DFT results

scandium nickel borocarbide (ScNi2B2C) (P4/mmm, #123), (111) facet, no spin
functional: DFT-r2SCAN
surface energy: 1.73 J/m^2

marcasite-type ruthenium ditelluride (Pnnm, #58), gap: G0W0, wavelength: 365, period: 100, width: 30, height: 150
functional: Meep, on r2SCAN with the gap of G0W0@r2SCAN
WGP ER (λ = 365 nm): 50.1 dB
wire-grid polarizer transmittance at 365 nm: 59 %

ZrMoN2 (Pnma, #62)
functional: DFT-r2SCAN
bulk elastic modulus: 292 GPa

Zr7TiNb8O24N8 (P1)
functional: DFT-HSE06
theoretical band gap with SOC: 3.16 eV
ρ_calc: 6.06 g/cm³
E_hull (compound itself excluded from the hull): 15 meV per atom

BaGe4O9 (P321)
functional: DFT-HSE06
theoretical band-gap energy: 5.22 eV

Sr4HfO6 (R-3c, #167)
functional: DFT-r2SCAN
theoretical Eg (direct): 4.39 eV

copper(II) chloride (CuCl2) (Pbam, #55)
functional: r2SCAN+rVV10
remark: the magnetic order is undecided
highest magnetic moment on any atom: 0.57 Bohr magnetons
volume magnetization μ0M: 0.00 T
FM stabilisation energy against the most favourable competing order: -1 meV per magnetic atom
experimental value: CuCl2 (monoclinic layered, C2/m): ordered moment 0.5 μB (for Cu, 2 K, neutron powder diffraction)

CsRbZrTe3(100) slab (P21/c, #14)
functional: DFT-r2SCAN
ionisation energy: 3.74 eV